In5P2AsSb2 (I-4m2) was studied in r2SCAN meta-GGA, where its elastic constant C44 equals 35.15 GPa, its Poisson's ratio (Hill average) equals 0.286, its Vickers hardness (empirical estimate) equals 4.109 GPa, its longitudinal speed of sound in a polycrystal equals 4.135 km/s, its transverse speed of sound in a polycrystal equals 2.264 km/s and its elastic Debye temperature equals 242.3 K.
Within r2SCAN meta-GGA, Cd3Be3Se2Te4 (Cm) is found to have a computed smallest direct gap of 1.755 eV.
Within MACE-MPA-0+D3(BJ) (machine-learned potential), YNbS4 (I4_1/a) is found to have an elastic constant C11 of 94.92 GPa, an elastic constant C12 of 77.95 GPa, an elastic constant C13 of 47.40 GPa, an elastic constant C33 of 75.30 GPa and an elastic constant C44 of -22.98 GPa.
Within DFT (PBEsol), rock-salt hafnium nitride (Fm-3m) (+1.2% strain applied along the [111] axis) is found to have a volume of 11.5 Å³/atom. Experimentally, unstrained HfN (Fm-3m) has a volume of 11.53 Å³/atom (diffraction).
Li14Mn2O9 (P-3) (+3% equibiaxial strain in (0001)) was studied in HSE06 hybrid DFT, where its computed band gap equals 3.74 eV.
Within DFT (PBEsol), TaTi3C2Si2 (Pmm2) (under 6 GPa pressure) is found to have a volume of 13.1 Å³/atom.
RePtS3Se (P3m1) was studied in r2SCAN+rVV10+SOC, where its magnetic moment equals 0.16 μB/atom.
Within r2SCAN+rVV10, C16H4Cl4N4 (P-1) (+1% biaxial strain in (001), no Poisson relaxation) is found to have a computed smallest direct gap of 1.741 eV.
silver zinc tin sulfide (Ag2ZnSnS4) (P-42m) (P-42m configuration, 33% heteroatomic pairs) was studied in LAK (remark: doubtful: it includes the strain energy of another functional's geometry), where its energy relative to the P-42c order equals 224.1 meV/atom.
Tl2NbBr6 (C2/m) was studied in LAK (remark: doubtful: it includes the strain energy of another functional's geometry), where its formation energy equals -1.25 eV/atom.
Ba4Pt (Pm-3m) (-0.75% equibiaxial strain in (001)) was studied in HSE06 hybrid DFT, where its density of states within about 0.2 eV of the Fermi level equals 0.756 states/eV per atom, its energy relative to the unstrained cell equals 0.683 meV/atom and its mean in-plane stress, positive in tension equals -0.254 GPa.
Sc2Cu2Al (P4/mbm) was studied in PET-MAD-S 1.6 (machine-learned potential), where its elastic constant C44 equals 41.89 GPa, its Poisson's ratio (Hill average) equals 0.329, its longitudinal speed of sound in a polycrystal equals 5.029 km/s, its transverse speed of sound in a polycrystal equals 2.540 km/s and its elastic Debye temperature equals 329.4 K.
Within HSE06 hybrid DFT, Y3ScIn4O12 (Pm) is found to have a formation energy of -2.60 eV/atom.
MgLi2SiS4 (Aem2) was studied in r2SCAN meta-GGA, where its onset of strong absorption (10 per μm) equals 3.750 eV, its reflectance at 589 nm equals 15.46 %, its refractive index at 589 nm equals 2.291, its extinction coefficient at 589 nm equals 0.095, its refractive index at 193 nm equals 2.376 and its extinction coefficient at 193 nm equals 1.282.
Within HSE12s, Sc4FeSeS2 (P2/m) is found to have a computed band gap of 0.00 eV.
CoNiZnO4 (Imma) was studied in DFT (PBEsol), where its longest distance from Ni to its first shell of neighbours equals 2.023 Å.
Cu2ZnGeTe4 (I-4) was studied in vdW-DF2, where its volume equals 31.1 Å³/atom.
Within PBEsol0, cesium tin iodide (CsSnI3) (Cmcm) is found to have a computed band gap of 3.04 eV.
Ca3Y (Cmmm) (under 6 GPa pressure) was studied in DFT (PBEsol), where its density of states within about 0.2 eV of the Fermi level equals 1.473 states/eV per atom and its mean Fermi velocity equals 1.639 10⁵ m/s.
Ti2Te (C2/m) was studied in DFT (PBEsol), where its density of states within about 0.4 eV of the Fermi level equals 0.981 states/eV per atom.
Mg2Zn5S4Se3 (R3m) was studied in HSE06 hybrid DFT, where its volume equals 22.1 Å³/atom.
Within DD-RSH-CAM, LuAgO2 (P6_3/mmc) (+3.38% [0001]/[1-100] shear strain) is found to have a computed band gap of 4.32 eV.
Within HSE06 hybrid DFT, RhCu7 (Fm-3m) (+1% equibiaxial strain in (001)) is found to have a computed band gap of 0.00 eV.
zinc molybdate (ZnMoO4) (I4_1/a) was studied in vdW-DF-cx, where its computed smallest direct gap equals 1.552 eV. Experimentally, ZnMoO4 (wolframite, P2/c) has a band gap of 3.22 eV.
Pd5Ni4 (I4/mmm) was studied in DFT (PBEsol), where its volume equals 12.9 Å³/atom.
AgAlTe2 (Pna21) was studied in vdW-DF-cx, where its computed smallest direct gap equals 1.256 eV. Measurements on AgAlTe2 (I-42d) find a band gap of 2.27 eV (300 K, room-temperature measurement quoted from Tell et al.).
Within r2SCAN meta-GGA, zinc metastannate (ZnSnO3) (R32) is found to have a hole mass (harmonic mean over directions) of 1.659 m_e, a shear modulus (Hill average) of 61.09 GPa, a Young's modulus (Hill average) of 164.6 GPa, an elastic constant C11 of 288.4 GPa and an elastic constant C12 of 159.4 GPa.
Within HSE06+D3, GeBr3 (R-3) (remark: doubtful) is found to have a hole mass (harmonic mean over directions) of 2.234 m_e.
ordered CdS0.8Se0.2 (I4/m) was studied in DFT (PBEsol), where its density equals 6.289 g/cm³, its mean distance to the nearest neighbour equals 2.675 Å, its lattice constant a equals 8.625 Å, its lattice constant c equals 5.462 Å and its mean distance from the Cd site to its 6 nearest neighbours equals 2.729 Å.
ZrGeSiN4 (Imma) (+0.5% equibiaxial strain in (001)) was studied in r2SCAN meta-GGA, where its volume equals 10.8 Å³/atom.
Within PET-MAD-S 1.6 (machine-learned potential), NbNiGe (Pnma) (+2% biaxial strain in (001), no Poisson relaxation) is found to have an energy relative to the unstrained cell of 13.76 meV/atom and a mean in-plane stress, positive in tension of 7.498 GPa.
Within N12, barium zirconium selenide (BaZrSe3) (I4/mcm) is found to have a computed band gap of 0.63 eV.